DFT results

WC run on CuNiSn (P4/nmm) finished: density of states N(E) averaged over approximately E_F ± 0.2 eV = 0.577 states/eV per atom
GGA-PBEsol run on K₂Ti₂F₄BrCl₃ (I4mm) finished: density of states N(E) averaged over approximately E_F ± 0.4 eV = 0.396 states/eV per atom, near-E_F spin polarization = 95.97 %, Hill-averaged shear modulus G_H = 24.49 GPa, E_VRH = 63.09 GPa, highest Γ-point phonon frequency of the simulation cell = 489.7 1/cm, largest on-site spin moment = 0.760 μ_B
PET-OMAD-S (machine-learned potential) run on Ta3TiV2C6 (P3m1) finished: lowest Γ-point phonon frequency excluding acoustic modes (imaginary reported as negative) = 79.86 1/cm
r²SCAN run on Cd₂Hg₃Se₅ (R3m) (remark: without LO-TO splitting) finished: highest Γ-point phonon frequency = 188 1/cm
HSE run on AlB2-type ZrB₂, (101̄0) plane strained biaxially by +1% (remark: without LO-TO splitting) finished: highest Γ-point phonon frequency = 806 1/cm
r²SCAN run on WNi₆Zn (P4/mmm), (001) plane strained biaxially by +1% finished: lowest Γ-point phonon frequency excluding acoustic modes (imaginary reported as negative) = 136.7 1/cm
WC run on Ba2MnH7 (Cm) finished: volume = 12.8 Å³ per atom
GGA-PBEsol run on CN (Pnnm), -4.5% biaxial (010) strain at constant perpendicular cell length (remark: without LO-TO splitting) finished: highest Γ-point phonon frequency = 1490 1/cm; vs experiment: unstrained CN (Pbca): highest zone-centre phonon = 2340 cm⁻¹ (20 K, Raman spectroscopy)
HSE run on Cs₂PuCl₆ (P3̄m1), +2.4% biaxial (112̄0) strain at constant perpendicular cell length finished: magnetization M = 0.44 Bohr magnetons per atom
Hartree-Fock run on CsRbZn2Bi2 (P-3m1) (remark: doubtful) finished: theoretical E_g^dir = 4.612 eV
HSE06+D3(BJ) run on ZrTiSe₄ (P2/m), (100) plane strained biaxially by -1.5% finished: theoretical energy gap = 0.00 eV
GGA-PBEsol run on CsBe4As3 (P4/mmm) finished: hole effective mass m_h* harmonically averaged over directions = 0.245 m0, Hill-averaged shear modulus G_H = 36.28 GPa, E_VRH = 87.46 GPa, single-crystal elastic constant C11 = 132.8 GPa, single-crystal elastic constant C12 = 7.33 GPa
r²SCAN run on PbSnS₂ (R3̄m), (0001) plane strained biaxially by +1% (remark: without LO-TO splitting) finished: highest Γ-point phonon frequency = 227 1/cm
mBEEF run on Cd5HgS6 (P31m) (remark: doubtful: it includes the strain energy of another functional's geometry) finished: heat of formation = -0.66 eV per atom
r2SCAN-L run on PdIn₂ (Fm3̄m) finished: volume = 22.3 Å³ per atom
GGA-PBEsol run on Pb2Cd2SeSTe2 (Pm) finished: volume = 27.0 Å³ per atom